How well do first-principles methods describe C3H8NO6PZn (P21/c)?

Volume. Measurements give 9.24 Å³/atom (297 K, diffraction). Calculations give 8.88 Å³/atom with r2SCAN+rVV10.